First-principles data

Q: What does r2SCAN meta-GGA give for a Nb atom occupying a Mo lattice site in V3Mo (space group Fm-3m, #225) (1 of 8 replaced)?
A: The lattice constant a is 6.053 Å, the mean distance from the doped site to its 8 nearest neighbours is 2.662 Å and the change in volume per atom is 0.677 %.

Experiment gives BN (P63/mmc) a = 2.51, c = 6.69 Å (hexagonal, 293 K).
Q: What does r2SCAN+rVV10 give for h-BN?
A: The lattice constant a is 2.501 Å and the lattice constant c is 6.526 Å.

Q: What does r2SCAN meta-GGA give for Ni substituting for Pd in BaCa3Pd (space group Pm-3m) (1 in 8)?
A: The lattice constant a is 5.785 Å, the mean distance from the doped site to its 6 nearest neighbours is 2.847 Å and the change in volume per atom is -0.583 %.

Task: estimate the r2SCAN meta-GGA result for PdAu4Ag3 (space group I4/mmm).
Answer: lattice constant a 4.089 Å, lattice constant c 16.30 Å, density 14.84 g/cm³, mean distance to the nearest neighbour 2.874 Å and shortest distance between two atoms 2.868 Å

Q: What does r2SCAN meta-GGA give for a Sb atom occupying a Zr lattice site in pyrochlore La2Zr2O7 (1 of 8 replaced)?
A: The lattice constant a is 10.83 Å, the mean distance from the doped site to its 6 nearest neighbours is 2.130 Å and the change in volume per atom is 0.329 %.

Task: estimate the r2SCAN meta-GGA result for Sc2Rh5ZnB2 (space group P4/mbm).
Answer: lattice constant a 9.270 Å and lattice constant c 3.042 Å

Q: What does r2SCAN+D3(BJ) give for TiMoS2Te2 (space group P-6m2, #187)?
A: The lattice constant a is 3.435 Å and the lattice constant c is 12.87 Å.

Task: estimate the r2SCAN meta-GGA result for RhPd3As8 (space group R-3, #148).
Answer: lattice constant a 8.476 Å and lattice constant c 10.45 Å

Task: estimate the HSE06 hybrid DFT result for BaMo2F8 (space group Immm, #71) (remark: not the ground state).
Answer: lattice constant a 4.122 Å, lattice constant b 8.484 Å, lattice constant c 9.486 Å, density 4.818 g/cm³, mean distance to the nearest neighbour 2.107 Å and shortest distance between two atoms 2.000 Å

Q: What does r2SCAN meta-GGA give for a Mg atom occupying a Si lattice site (9-fold site) in Nb5Si3 (space group Fmmm, #69) (1 of 12 replaced)?
A: The lattice constant a is 9.366 Å, the lattice constant b is 9.347 Å, the lattice constant c is 11.89 Å, the mean distance from the doped site to its 9 nearest neighbours is 2.669 Å and the change in volume per atom is 1.044 %.

Q: What does DFT (PBEsol) give for Ga substituting for Co (next to 4 Co, 4 Pd and 4 Pt) in Co4Pt3Pd (space group P4/mmm) (25% Ga)?
A: The lattice constant a is 2.706 Å, the lattice constant c is 14.49 Å, the mean distance from the doped site to its 12 nearest neighbours is 2.669 Å and the change in volume per atom is 2.877 %.

Q: What does r2SCAN meta-GGA give for Hg2Zn5Se7 (space group Imm2, #44)?
A: The lattice constant a is 4.086 Å, the lattice constant b is 28.73 Å and the lattice constant c is 5.832 Å.

Task: estimate the HSE06 hybrid DFT result for a Sb atom occupying a S lattice site in chalcopyrite AgAlS2 (1 of 16 replaced).
Answer: lattice constant a 5.778 Å, lattice constant c 10.48 Å, mean distance from the doped site to its 4 nearest neighbours 2.656 Å and change in volume per atom 2.385 %

Q: What does r2SCAN meta-GGA give for Pd4Ga3Sn (space group R3, #146)?
A: The lattice constant a is 7.045 Å, the lattice constant c is 8.799 Å, the density is 9.926 g/cm³, the mean distance to the nearest neighbour is 2.584 Å and the mean distance from Sn to its 13 nearest neighbours is 2.907 Å.

Task: estimate the HSE06 hybrid DFT result for a Bi atom occupying a Mg lattice site in orthorhombic MgGeN2 (1 of 8 replaced).
Answer: lattice constant a 5.533 Å, lattice constant b 6.703 Å, lattice constant c 5.249 Å, mean distance from the doped site to its 4 nearest neighbours 2.448 Å and change in volume per atom 4.032 %

Q: What does r2SCAN meta-GGA give for Nb3Se5 (space group P1)?
A: The lattice constant a is 6.090 Å, the lattice constant b is 7.472 Å and the lattice constant c is 8.281 Å.

Q: What does r2SCAN meta-GGA give for a Ge atom occupying a C lattice site in MgLa2MnC (space group P4/mmm, #123) (1 of 6 replaced)?
A: The lattice constant a is 5.565 Å, the lattice constant c is 4.039 Å, the mean distance from the doped site to its 2 nearest neighbours is 2.346 Å and the change in volume per atom is 5.851 %.

Q: What does r2SCAN meta-GGA give for Zn substituting for Cu in YCu6O8Cl (space group Fm-3m) (1 in 12)?
A: The lattice constant a is 9.196 Å, the mean distance from the doped site to its 4 nearest neighbours is 2.009 Å and the change in volume per atom is 0.828 %.

Task: estimate the HSE06 hybrid DFT result for CaYPS (space group R3m, #160).
Answer: lattice constant a 4.028 Å, lattice constant c 19.87 Å, density 3.426 g/cm³, mean distance to the nearest neighbour 2.818 Å and mean distance from S to its 6 nearest neighbours 2.890 Å

Q: What does r2SCAN+D3(BJ) give for S substituting for I in BiSeI (space group P21/m) (1 in 8)?
A: The lattice constant a is 6.762 Å, the lattice constant b is 4.177 Å, the lattice constant c is 7.414 Å, the mean distance from the doped site to its 3 nearest neighbours is 2.760 Å and the change in volume per atom is -3.315 %.

Task: estimate the r2SCAN+rVV10 result for a Mo atom occupying a Ge lattice site in Ge2As2Te5 (space group P-3m1, #164) (1 of 8 replaced).
Answer: lattice constant a 4.105 Å, lattice constant c 16.81 Å, mean distance from the doped site to its 6 nearest neighbours 2.814 Å and change in volume per atom -0.556 %

Task: estimate the DFT (PBEsol) result for Cr4BiSe8 (space group R-3m, #166).
Answer: lattice constant a 7.148 Å and lattice constant c 20.48 Å

Q: What does r2SCAN meta-GGA give for ZrNbSi (space group Pnma)?
A: The lattice constant a is 7.002 Å, the lattice constant b is 3.640 Å, the lattice constant c is 8.494 Å, the density is 6.512 g/cm³, the mean distance to the nearest neighbour is 2.668 Å and the shortest distance between two atoms is 2.613 Å.

Task: estimate the r2SCAN meta-GGA result for a Ge atom occupying a Si lattice site (site 4 of 4) in IrPt2PdSi4 (space group Pm, #6) (12.5% Ge doping).
Answer: lattice constant a 5.551 Å, lattice constant b 3.567 Å, lattice constant c 6.041 Å, mean distance from the doped site to its 8 nearest neighbours 2.625 Å and change in volume per atom 1.160 %

Task: estimate the r2SCAN meta-GGA result for TaNb7AsP7 (space group P2, #3).
Answer: lattice constant a 4.741 Å, lattice constant b 11.49 Å and lattice constant c 4.742 Å

Q: What does HSE06 hybrid DFT give for Hg2ZnS3 (space group Cmc21, #36)?
A: The lattice constant a is 12.19 Å, the lattice constant b is 7.044 Å, the lattice constant c is 6.638 Å, the density is 6.559 g/cm³, the mean distance to the nearest neighbour is 2.421 Å and the shortest distance between two atoms is 2.351 Å.

Experiment gives BeSiN2 (wurtzite, P63mc) a density of 3.12 g/cm³ (pycnometric).
Task: estimate the HSE06 hybrid DFT result for chalcopyrite BeSiN2.
Answer: lattice constant a 4.040 Å, lattice constant c 8.102 Å, density 3.271 g/cm³, mean distance to the nearest neighbour 1.745 Å and mean distance from Si to its 4 nearest neighbours 1.738 Å

Q: What does r2SCAN meta-GGA give for a Ga atom occupying a Si lattice site in La2Ni2GeSi (space group P4mm, #99) (1 of 4 replaced)?
A: The lattice constant a is 4.221 Å, the lattice constant c is 6.977 Å, the mean distance from the doped site to its 4 nearest neighbours is 2.495 Å and the change in volume per atom is 0.832 %.

Q: What does r2SCAN meta-GGA give for a Sn atom occupying a P lattice site in CuPS3 (space group P42/mnm, #136) (1 of 8 replaced)?
A: The lattice constant a is 5.304 Å, the lattice constant c is 15.19 Å, the mean distance from the doped site to its 4 nearest neighbours is 2.408 Å and the change in volume per atom is 1.317 %.

Measurements on CrPS4 (C2/m) find a = 10.857, b = 7.248, c = 6.142 Å (powder X-ray diffraction, on the paper's own axes).
Task: estimate the r2SCAN+rVV10 result for CrPS4 (space group C2/m, #12).
Answer: lattice constant a 10.88 Å, lattice constant b 7.267 Å and lattice constant c 6.150 Å

Q: What does DFT (PBEsol) give for a Cr atom occupying a Fe lattice site in FeCo2Ni (space group P4/mmm, #123) (1 of 8 replaced) (remark: doubtful)?
A: The lattice constant a is 3.478 Å, the lattice constant c is 3.481 Å, the mean distance from the doped site to its 12 nearest neighbours is 2.446 Å and the change in volume per atom is -0.466 %.

Q: What does r2SCAN meta-GGA give for Pb substituting for In (site 2 of 4) in HgIn4As4Se (space group R3m) (25% Pb)?
A: The lattice constant a is 4.374 Å, the lattice constant c is 54.41 Å, the mean distance from the doped site to its 4 nearest neighbours is 2.789 Å and the change in volume per atom is 4.645 %.